Calculated properties

Formula, Space group, System, Theory, Result, experiment
MoRh, #166, (0001) plane strained biaxially by +1%, GGA-PBE, volume 15.1 Å3/atom, -
MgZnW₂O₈, #3, "(001) biaxial strain, ε∥ = +3%, ε⊥ = 0", PET-OMAD-S (machine-learned potential), "strain energy 17.17 meV atom⁻¹; average in-plane normal stress (+ tensile, − compressive) 7.580 GPa", -
Nb₆BiSb, #200, "(001) biaxial strain, ε∥ = -1.5%, ε⊥ = 0", GGA-PBEsol, mean NN distance 2.660 angstrom; shortest center-to-vertex distance in the Bi coordination polyhedron 2.908 angstrom; maximum first-shell Bi–neighbour separation r_max 2.939 angstrom, -
InCuO, #95, P = 6 GPa, MACE-MPA-0 (machine-learned potential), volume 16.2 Å3/atom, -
PbSnSeTe, #123, (001) plane strained biaxially by +2.4%, PET-OMat-S (machine-learned potential), volume 33.2 Å3/atom, -
TaSi2C3, P3m1, "+1% biaxial strain in the (0001) plane, other dimensions held", DFT-LDA, "near-Fermi-level density of states (DOS, window half-width ≈ 0.2 eV) 0.401 states/eV per atom", -
BaSrTi2O6, P4mm, "+2.4% uniaxial strain along [100], other dimensions held", PBE0, theoretical electronic band gap 3.98 eV, "BaSrTi2O6 (alloy, Pm-3m): band gap 3.46 eV (film, optical absorption edge)"
Hf₅C₄N, #166, (0001) plane strained biaxially by +3.6%, r²SCAN, volume 12.9 Å3/atom, -